V3B2 (space group P4/mbm), (100) surface, 8.5 Å film / LDA (remark: doubtful: it includes the strain energy of another functional's geometry) / surface energy: 4.49 J m-2
magnesium zirconate (space group R3c, #161), (112̄0) facet, 5.3 Å thick / GGA-PBEsol (remark: doubtful: it includes the strain energy of another functional's geometry) / surface energy: 1.27 J m-2
Ga4AsSb3 (space group Cm), (010) surface, 10.6 Å film / r²SCAN / computed E_g^dir: 0.761 eV; vs lab value: bulk GaAs0.25Sb0.75 (alloy, F-43m): band gap 0.68 eV (polycrystal, 300 K, optical)
wurtzite zinc oxide (space group P6₃mc, #186), (101̄0) facet, 8.5 Å thick / GGA-PBE / E_vac − E_VBM: 5.83 eV; vs lab value: ionisation energy 8 eV ((10-10) face)
In2Al3As5 (space group Imm2), (100) surface, 6.2 Å film / LDA / EA: 4.92 eV
Sn₂CdMnCu₄S₈ (space group Amm2, #38) / LDA / E_form: -0.46 eV atom⁻¹
Fe₂SSe (space group P2₁/m, #11), sheet, 1-layer-thick film / r2SCAN+rVV10 (remark: doubtful) / DOS within ~0.2 eV of E_F: 0.569 states/eV per atom
InBPAs (space group P3m1), (11-20) surface, 7.4 Å film / GGA-PBE / E_vac − E_VBM: 4.84 eV
SnCSi₆ (space group R3m, #160), neutral V_{Si} (next to 3 Si and 1 Sn), 32-atom cell, μ_i = μ_i(pure element) / PET-MAD-S 1.6 (machine-learned potential) / E_f: 1.48 eV
Mn2IrAu (space group P4/mmm), (110) surface, 7.9 Å film / MACE-MPA-0 (machine-learned potential) (remark: not the ground state) / surface energy: 1.49 J m-2
Na₄Cl₃Br (space group Immm, #71), (100) biaxial strain, ε_∥ = -0.75% / GGA-PBEsol / computed widest gap in the density of states around E_F: 4.575 eV / computed energy gap between occupied and unoccupied states: 4.575 eV
NbSiC₂ (space group P6₃mc, #186) / LDA (remark: without LO-TO splitting) / highest Γ-point phonon frequency: 718 1/cm
NaAlGe (space group P4/nmm) / PET-MAD-S 1.6 (machine-learned potential) / atomic volume: 20.9 Å3/atom; vs lab value: volume 21.46 Å³/atom (diffraction)
Ga₂In₃As₅ (space group Cm, #8), (112̄0) facet, 4.2 Å thick / GGA-PBEsol / EA: 3.69 eV
wurtzite aluminum nitride (space group P6₃mc, #186), O_{N}, x_O = 25% / B3LYP / computed widest gap in the density of states around E_F: 2.753 eV / computed energy gap between occupied and unoccupied states: 0.000 eV; vs lab value: undoped AlN (wurtzite, P63mc): band gap 6.2 eV (300 K, direct)
WTaTi₂N₄ (space group P3m1, #156), O_{N} (next to 3 Ti and 3 W), 1-in-16 replacement / MS2 (remark: doubtful: it includes the strain energy of another functional's geometry) / substitution energy: -0.78 eV